Calculated properties

Measurements on CdIn2O4 (Fd-3m) find a volume of 13.75 Å³/atom (diffraction).
Task: estimate the MACE-MPA-0 (machine-learned potential) result for CdIn2O4 (P-42m).
Answer: volume 18.1 Å³/atom